{"compound": "Si4C3Ge", "space_group": "Pmm2", "system": "pressure: 6 GPa", "method": "DFT (PBEsol)", "density of states within about 0.2 eV of the Fermi energy [states/eV per atom]": 0.100}
{"compound": "LaYTl2S4", "space_group": "P2/m", "system": "biaxially strained by +0.8% in the (001) plane", "method": "DFT-LDA", "total energy per atom referenced to zero strain [meV atom⁻¹]": 0.914, "mean in-plane normal stress in the tension-positive convention [GPa]": 0.702}
{"compound": "strontium hexafluorotitanate", "space_group": "R-3m", "method": "r2SCAN0", "calculated minimum direct band gap [eV]": 7.873}
{"compound": "corundum-type indium(III) sulfide", "system": "pressure: 4 GPa", "method": "HSE06 hybrid DFT", "volume [Å³ per atom]": 21.2, "lab value": "In2S3 (R-3c) at ambient pressure: volume 21.83 Å³/atom (diffraction)"}
{"compound": "Tl2CdZnF6", "space_group": "P4/mmm", "system": "pressure: 6 GPa", "method": "MS2", "calculated minimum direct band gap [eV]": 3.954}
{"compound": "MgCd2ZnSO3", "space_group": "Pm", "system": "+1.6% uniaxial strain parallel to [010]", "method": "HSE12s", "remark": "without LO-TO splitting", "ω_max(Γ) [1/cm]": 540}
{"compound": "Ba4PtP", "space_group": "P2/m", "system": "ε_biax = +1% in the (010) plane, all other strains zero", "method": "rSCAN", "density of states within about 0.2 eV of the Fermi energy [states/eV per atom]": 0.643}
{"compound": "SrCa2F6", "space_group": "P-31m", "system": "+0.8% biaxial strain in the (0001) plane", "method": "r2SCAN meta-GGA", "volume [Å³ per atom]": 16.8}
{"compound": "Ca2PtO4", "space_group": "Cmmm", "method": "SG4", "remark": "without LO-TO splitting", "ω_max(Γ) [1/cm]": 537}
{"compound": "Ca2InIO6", "space_group": "R3", "method": "DFT (PBEsol)", "remark": "doubtful", "mean high-frequency relative permittivity": 6.098, "static refractive index n(0) averaged over directions": 2.470}
{"compound": "SbFeO3", "space_group": "Pm", "method": "r2SCAN meta-GGA", "remark": "not the ground state", "density [g cm⁻³]": 5.538, "average nearest-neighbor distance [Å]": 1.918, "a-axis lattice constant [Å]": 4.035, "cell parameter along the b axis [Å]": 3.514, "lattice constant c [Å]": 4.797, "∠(a, c) of the conventional cell [degrees]": 96.06}
{"compound": "SrCu2In5", "space_group": "C2/m", "method": "HSE06 hybrid DFT", "calculated band gap Eg [eV]": 0.00}
{"compound": "Ga2Te5", "space_group": "I4/m", "system": "-1.2% uniaxial strain along [001]", "method": "PET-OMAD-S (machine-learned potential)", "volume [Å³ per atom]": 29.7}
{"compound": "Zr2CuAs4", "space_group": "P-4m2", "method": "r2SCAN meta-GGA", "ρph(300 K) in the ab plane [μΩ-cm]": 13.16, "c-axis ρe-ph at 300 K [μΩ-cm]": 102.6, "electron-phonon mass enhancement parameter λ": 0.299, "electronic MFP λe (T = 300 K) [nm]": 11.36}
{"compound": "Y4InAl", "space_group": "P-6m2", "method": "TM", "density of states within about 0.2 eV of the Fermi energy [states/eV per atom]": 1.327}
{"compound": "copper indium diselenide", "space_group": "P-4m2", "method": "PET-OMAD-S (machine-learned potential)", "E_f [eV atom⁻¹]": -0.40, "lab value": "CuInSe2 (I-42d): formation enthalpy -0.52 eV/atom"}
{"compound": "ScBrI2", "space_group": "P2_1/m", "method": "PET-OMat-S (machine-learned potential)", "remark": "doubtful: it relaxed to a cell whose proportions differ from the given one's by over 8%", "bulk modulus B0 [GPa]": 4}
{"compound": "PtSiS", "space_group": "Pca2_1", "system": "pressure: 15 GPa", "method": "r2SCAN meta-GGA", "volume [Å³ per atom]": 15.1}
{"compound": "Sr2GeS4", "space_group": "P21/m", "method": "DFT-LDA", "remark": "doubtful: it includes the strain energy of another functional's geometry", "E_f [eV atom⁻¹]": -1.53}
{"compound": "schiavinatoite (BNbO4)", "method": "r2SCAN meta-GGA", "volume [Å³ per atom]": 8.9, "lab value": "volume 8.81 Å³/atom (diffraction)"}
{"compound": "Ga8P7As", "space_group": "P3m1", "method": "DFT-LDA", "remark": "doubtful: it includes the strain energy of another functional's geometry", "E_f [eV atom⁻¹]": -0.40}
{"compound": "Ba2CaAl", "space_group": "P4/mmm", "method": "r2SCAN+SOC", "calculated band gap Eg [eV]": 0.00}
{"compound": "Sn6SiC", "space_group": "P3m1", "system": "ε_biax = +1.5% in the (0001) plane, all other strains zero", "method": "BEEF-vdW", "density of states within about 0.2 eV of the Fermi energy [states/eV per atom]": 0.304, "total energy per atom referenced to zero strain [meV atom⁻¹]": 3.489, "mean in-plane normal stress in the tension-positive convention [GPa]": 1.315}
{"compound": "AlB2N2P", "space_group": "I-4m2", "system": "uniaxial ε_[001] = +3%, ε⊥ = 0", "method": "DFT (PBEsol)", "total energy per atom referenced to zero strain [meV atom⁻¹]": 10.13, "uniaxial stress σ (positive in tension) [GPa]": 11.64}